Simulation summary

HSE06 run on AsLa4Te7 in P-4m2 finished: density of states within about 0.4 eV of the Fermi level = 0.149 states/eV per atom
PBEsol run on Ca2Cu3Ga in R-3m finished: elastic constant C33 = 121.0 GPa, elastic constant C44 = 27.05 GPa, Poisson's ratio (Hill average) = 0.297, longitudinal speed of sound in a polycrystal = 4.613 km/s, transverse speed of sound in a polycrystal = 2.478 km/s, elastic Debye temperature = 318.6 K
HSE06 run on CdCu2S4Sn in Pmm2, on the lattice of Cu2CdSnSe4 finished: theoretical band gap = 0.3 eV; vs experiment: unstrained CdCu2S4Sn (I-42m): optical gap 1.37 eV
r2SCANh run on K2Pt4SeS5 in Cm finished: theoretical band gap = 1.9 eV
PBEsol run on Zr3NbGa2C2 in P-3m1, P-3m1 order with 17% unlike pairs finished: volume = 16 Å³/atom
RPA@r2SCAN run on Nb4Ru5V in P4/mmm finished: formation energy = -0.2 eV/atom
PET-OMat-S (machine-learned potential) run on Ag2MgMoSe4 in I-4 (remark: not the ground state) finished: lowest optical phonon at the zone centre (negative if imaginary) = 37.23 cm⁻¹
r2SCAN run on AgAuBa2In in Imm2, -1.2% uniaxial strain along [010] finished: lattice constant a = 4.856 Å, lattice constant b = 9.806 Å, lattice constant c = 6.509 Å, density = 7.439 g/cm³, mean distance to the nearest neighbour = 3.132 Å, shortest distance from Ag to its first shell of neighbours = 2.921 Å
SevenNet-l3i5 (machine-learned potential) run on F6Rb3Sb in R3, -2% biaxial strain in the (0001) plane finished: energy relative to the unstrained cell = 2.742 meV/atom, mean in-plane stress, positive in tension = -0.969 GPa
r2SCAN run on Ba2O9PbZr3 in C2, +3.6% biaxial strain in the (100) plane, other dimensions held finished: energy relative to the unstrained cell = 35.60 meV/atom, mean in-plane stress, positive in tension = 9.858 GPa
EAM (force field) run on fcc Pt, -1.2% uniaxial strain along [001] finished: volume = 15 Å³/atom; vs experiment: unstrained Pt (Fm-3m): volume 15.09 Å³/atom (diffraction)
HSE06 run on Ca2S4Si in P2_1/m finished: mean electron effective mass = 0.61 m_e